Simulation summary

1. monoclinic Ba6BiB3S12 (P21/c): r2SCAN+D4 average volume per atom 25.6 Å³ per atom; vs experiment: volume 25.68 Å³/atom (293 K, diffraction)
2. cubic CeIn3 (Pm-3m): revTPSS average volume per atom 24.7 Å³ per atom; vs experiment: volume 25.80 Å³/atom (diffraction)